Within HSE06 hybrid DFT, MgPb3SnTe5 (R3m) (R3m order with 7% unlike pairs) is found to have a calculated band-gap energy of 0.78 eV.
Experimentally, unstrained Tl2GeSe3 (triclinic, P-1) has a band gap of 1.7 eV. Within HSE06 hybrid DFT, Tl2GeSe3 (P-1) (-0.75% biaxial strain in the (001) plane) is found to have a calculated band-gap energy of 1.73 eV.
Within r2SCANh, ordered InP$_{0.25}$As$_{0.25}$Sb$_{0.5}$ (Fmm2, orthorhombic) is found to have a calculated band-gap energy of 0.38 eV.
Within r2SCAN meta-GGA, Ca$_{3}$Cu$_{2}$O$_{5}$ (Immm, orthorhombic) (-0.5% (010) biaxial strain) is found to have a calculated band-gap energy of 0.00 eV.
NaGeBiTe3 (P3m1) (+1% uniaxial strain along [0001]) was studied in r2SCAN meta-GGA, where its calculated band-gap energy equals 1.24 eV.
NaFeO6I (P312) (at 5 GPa) was studied in LDA+U, where its calculated band-gap energy equals 0.00 eV.
Sr2CuWO6 (I4/m) was studied in r2SCAN+rVV10, where its calculated band-gap energy equals 0.00 eV.
Sr$_{2}$TaNO$_{3}$ (Immm, orthorhombic) (+1.5% (001) biaxial strain) was studied in RS-DDH, where its calculated band-gap energy equals 1.86 eV.
MgInAlTe$_{4}$ (I$\bar{4}$, tetragonal) was studied in PBE0, where its calculated band-gap energy equals 2.90 eV.
Y$_{3}$Ga$_{2}$Al$_{2}$N$_{7}$ (R3m, rhombohedral) was studied in DFT (PBEsol), where its calculated band-gap energy equals 0.38 eV.
Within HSE06 hybrid DFT, Ca$_{4}$ZnTe$_{5}$ (R$\bar{3}$m, rhombohedral) is found to have a calculated band-gap energy of 1.62 eV.
Within LC-ωPBE, stannite CuMn$_{2}$InSe$_{4}$ (uniaxially strained by +1% along [110]) is found to have a calculated band-gap energy of 6.43 eV.
Experiment gives unstrained MoB (α, I41/amd) a band gap of 0 eV (metallic, no gap). Within HSEsol, MoB (I41/amd) (+2% uniaxial strain along [001]) is found to have a calculated band-gap energy of 0.00 eV.
Within HSE06 hybrid DFT, Hf4TeS (Amm2) is found to have a calculated band-gap energy of 0.00 eV.
Sn2Si4C3Ge3 (Pmm2) (+1% biaxial strain in the (010) plane) was studied in HSE06 hybrid DFT, where its calculated band-gap energy equals 0.39 eV.
In experiments on CaCl2 (Pnnm), the band gap is 10.5 eV (single crystal, XPS and quantum yield). orthorhombic calcium dichloride (Pnnm, orthorhombic) was studied in GW (G₀W₀@PBE), where its calculated band-gap energy equals 8.66 eV.
Within vdW-DF-cx, Ag2AsPO6 (C2/m) is found to have a calculated band-gap energy of 1.29 eV.
Within r2SCAN meta-GGA, ordered PbS$_{0.4}$Se$_{0.2}$Te$_{0.4}$ (I4mm, tetragonal) (+2% (110) biaxial strain) is found to have a calculated band-gap energy of 0.98 eV.
MoMnAs (F-43m) was studied in PBEsol+DMFT, where its calculated band-gap energy equals 0.00 eV.
Within HSE06 hybrid DFT, Y$_{2}$Pt$_{2}$In (P4/mbm, tetragonal) (biaxially strained by +3% in the (001) plane, cell otherwise fixed) is found to have a calculated band-gap energy of 0.00 eV.
CoWSb$_{2}$ (P6$_{3}$/mmc, hexagonal) was studied in HSE06 hybrid DFT, where its calculated band-gap energy equals 0.00 eV.
Within r2SCAN+rVV10, ZnPb3Se2Te2 (R3m) is found to have a calculated band-gap energy of 0.79 eV.
CoPd$_{4}$Zn (P4/mmm, tetragonal) was studied in DFT (PBEsol), where its calculated band-gap energy equals 0.00 eV.
Experimentally, unstrained SrRuO3 (Pnma) has a band gap of 0 eV (a metal, no gap). Within r2SCAN meta-GGA, orthorhombic monostrontium ruthenate (+1.5% shear, axes [100] and [010]) is found to have a calculated band-gap energy of 0.00 eV.
Hf2ZrCo9 (R-3m) was studied in r2SCAN meta-GGA, where its calculated band-gap energy equals 0.00 eV.
Within DD-PBE0, Ag$_{2}$ZnF$_{4}$ (I4/mmm, tetragonal) is found to have a calculated band-gap energy of 4.26 eV.
Within HSE06 hybrid DFT, AgCuIn$_{2}$ (P$\bar{6}$m2, hexagonal) (in the unit cell of PdCuIn$_{2}$) is found to have a calculated band-gap energy of 0.00 eV.
Within HSE06 hybrid DFT, ordered Li$_{2}$Sn$_{0.5}$Si$_{0.5}$S$_{3}$ (P1, triclinic) (uniaxially strained by +1.5% along [100]) is found to have a calculated band-gap energy of 3.59 eV.
C6H8N2O2 (P21/c) was studied in HSE06+D3, where its calculated band-gap energy equals 3.26 eV.
Within HSE06+D3(BJ), Sn2ZrSe4Te2 (P-3m1) is found to have a calculated band-gap energy of 0.00 eV.
Experiment gives unstrained SiC (6H, P63mc) a band gap of 3.02 eV (indirect). 21H-SiC (P3m1) (-3% biaxial strain in the (0001) plane) was studied in HSE06 hybrid DFT, where its calculated band-gap energy equals 2.32 eV.
Within DFT (PBEsol), V$_{2}$Mn$_{2}$FeAl (Cmcm, orthorhombic) is found to have a calculated band-gap energy of 0.00 eV.